Calculated properties

r2SCAN predicts that Sc3Zr2N4 in #12 has a formation energy from the elements of -1.86 eV/atom.

r2SCAN predicts that BaLa2Mg3 in #123 has an elastic constant C11 of 36.2 GPa, an elastic constant C12 of 20.2 GPa, an elastic constant C13 of 22.2 GPa, an elastic constant C33 of 37.8 GPa, an elastic constant C44 of 26.7 GPa and an elastic constant C66 of 29.3 GPa.

r2SCAN predicts that BaPdP2O7 in #62 has an electron mass parallel to the b-axis of 3.9 mₑ and an electron effective mass me* along the c direction of 14 mₑ.

r2SCAN gives WNi2Pt in #62 an abs. cross section per particle volume (small sphere in water, 400–700 nm) of 7.3 μm²/μm³ and an abs. cross section per particle volume (small sphere in water, 700–1350 nm) of 2.9 μm²/μm³.

r2SCAN predicts that IrPd2Zn8 in Immm has an ε′(633 nm) of -3.8 and an absorptive part ε2 of the complex permittivity for 633 nm light of 18.

r2SCAN predicts that Zn2NBr in Pna21 has an electron mass parallel to the b-axis of 0.24 mₑ, an electron effective mass me* along the c direction of 0.24 mₑ and an a-axis electron effective mass of 0.26 mₑ.

r2SCAN gives CaNi2Ga9 in #191 an average net Bader charge per Ca atom of 1.41 e, an average net Bader charge per Ni atom of -0.63 e and an average net Bader charge per Ga atom of -0.02 e.

r2SCAN predicts that Sc2Ru12P7 in P-6 has a G-modulus of 103 GPa, an elastic modulus of 272 GPa, a ν of 0.31, a theoretical density of 8.68 g/cm^3, an incompressibility K of 242 GPa and a universal anisotropy index (5G_V/GR + KV/KR − 6) of 0.38.

r2SCAN+U gives MgNiSi2O6 in #15 an elastic constant C11 of 255 GPa, an elastic constant C12 of 80.5 GPa, an elastic constant C13 of 70.5 GPa, an elastic constant C22 of 219 GPa, an elastic constant C23 of 99.8 GPa and an elastic constant C33 of 315 GPa.

In experiments on Cu2S (P43212), the volume is 15.02 Å³/atom (diffraction). r2SCAN gives Cu2S (copper(I) sulfide) in #62 an atomic volume of 15.1 A^3/atom.

r2SCAN predicts that MgHf2ZrIr4 in #166 has a ρλ product along the least favorable axis of 11.9 ×10⁻¹⁶ Ω m² and a degree of transport spin polarisation of 46 %.

r2SCAN+SOC gives K2ZnCl4 in Pna21 a valence-band spin splitting Δv of 0.00 meV and an energy separation of the spin-split conduction bands of 0.00 meV.

r2SCAN predicts that ThSiS in #139 has an interband ε2 at 0.5 eV of 31, an interband ε2 at 0.75 eV of 4.8, an interband ε2 at 1 eV of 2.7, an interband ε2 at 1.25 eV of 6.3, an interband ε2 at 1.5 eV of 6.6 and an interband ε2 at 2 eV of 9.0.

r2SCAN gives Sc4IrGa3 in #25 an average net Bader charge per Sc atom of 1.50 e, an average net Bader charge per Ir atom of -2.18 e and an average net Bader charge per Ga atom of -1.27 e.

r2SCAN gives Ag8Te3Se in #1 an average net Bader charge per Ag atom of 0.18 e, an average net Bader charge per Te atom of -0.32 e and an average net Bader charge per Se atom of -0.53 e.

r2SCAN gives NaTlReF6 in #163 a total magnetic moment per atom of 0.00 μ_B/atom.